DFT results

TiTa3Nb2Ge3 (R3) by PBEsol -> mean atomic volume 17.6 Å³/atom
ZnCd$_4$S$_5$ (Imm2), (100) surface plane, 8.1 Å film by r2SCAN -> conduction band minimum below the vacuum level 4.06 eV
Cu3InP2O8 (C2/m) by PBEsol -> electron effective mass m* 0.59 m₀
hexagonal GaYO$_3$ (P6$_3$cm) by rVV10 -> computed widest DOS gap near the Fermi level E$_F$ 2.982 eV, computed electronic gap between occupied and empty levels 2.982 eV
zircon-type lutetium orthovanadate (I4$_1$/amd), (100) surface plane, 7.0 Å film by PBEsol -> conduction band minimum below the vacuum level 4.38 eV
Al$_3$As$_2$Sb (Pmn2$_1$) by sX-LDA -> computed VBM–CBM gap 1.02 eV
NiPtCo$_3$Fe$_5$ (P4mm), (110) surface plane, 7.7 Å film by r2SCAN -> density of states within about 0.2 eV of the Fermi energy 0.584 states/eV per atom, spin polarization near E$_F$ -44.29 %, maximum site-projected spin moment 3.340 μB
cubic gadolinium oxide, Er dopant on a Gd site ($\mathrm{Er_{Gd}}$) (site 2 of 2), 1 in 16 by HSE06 (remark: doubtful) -> computed widest DOS gap near the Fermi level E$_F$ 5.109 eV; vs measured: undoped Gd2O3 (Ia-3): band gap = 5.4 eV (at an unstated temperature)